Calculated properties

Formula, Space group, Case, Method, Remark, Bulk modulus [GPa], experimental value
Pd-Pt-Ni compound PdPtNi2, R-3m, -, PET-OMat-S (machine-learned potential), -, 197, -
strontium vanadium platinum oxide Sr2VPtO6, P4/mmm, -, PET-OMat-S (machine-learned potential), -, 165, -
carborundum (SiC), P-6m2, -, GGA-PBE, -, 192, "SiC (3C zinc blende, F-43m): bulk modulus = 237 GPa (powder XRD in diamond anvil cell)"
Ni-Ag-Cu compound NiAgCu2, R-3m, -, EAM (force field), -, 115, -
ordered In0.5Ga0.5Se, R3m, -, PBE+D3(BJ), -, 29, -
D022 hafnium trialuminide, -, -, GGA-PBE, -, 107, -
CuAu-I-type GaAs0.5Sb0.5, -, -, PET-MAD-S 1.6 (machine-learned potential), -, 56, -
cobalt monosilicide (CoSi), P63/mmc, initial structure: NiAs type, GGA-PBEsol, -, 199, CoSi (P213): bulk modulus = 207 GPa
NbP, I41md, -, GGA-PBE, -, 190, bulk modulus = 207 GPa (synchrotron XRD in a diamond anvil cell)
lutetium indium gallium oxide LuIn2GaO6, R3, -, SevenNet-l3i5 (machine-learned potential), -, 164, -
sulvanite-type copper tantalum sulfide, -, same cell size and shape as Cu3TaSe4, r²SCAN+rVV10, -, 30, -
Ga2Al3Sb2As3, Cm, -, PET-OMat-S (machine-learned potential), -, 56, -
ordered In0.25Ga0.25Al0.5P, P3m1, -, DFT-LDA, -, 84, -
Mn, Fm-3m, -, GGA-PBE, doubtful, 284, "Mn (α, I-43m): bulk modulus = 120 GPa"
cadmium manganese sulfide CdMnS2, P-3m1, -, GGA-PBE, not the ground state, 76, -
lanthanum lutetium aluminum oxide LaLu5Al2O12, Cm, -, SevenNet-0 (machine-learned potential), -, 139, -
InGaAl2Sb4, P3m1, -, PET-MAD-S 1.6 (machine-learned potential), -, 48, -
magnesium beryllium arsenide MgBe2As2, P-3m1, -, CHGNet 0.3.0 (machine-learned potential), -, 86, -
Cu2OSe, P-4m2, -, MACE-MPA-0 (machine-learned potential), -, 76, -
wurtzite aluminium antimonide, -, -, GGA-PBEsol, -, 54, "AlSb (zincblende, F-43m): bulk modulus = 58 GPa"
CGe2Si4, Cm, -, PET-OMAD-S (machine-learned potential), -, 98, -
potassium gold zirconium sulfide KAuZrS3, Cmcm, -, PET-OMAD-S+D3(BJ) (machine-learned potential), -, 48, -
Cd2STe, P3m1, -, PET-MAD-S 1.6+D3(BJ) (machine-learned potential), -, 49, -
hafnium titanium nitride HfTi2N3, C2/m, C2/m configuration, PET-OMat-S (machine-learned potential), -, 253, -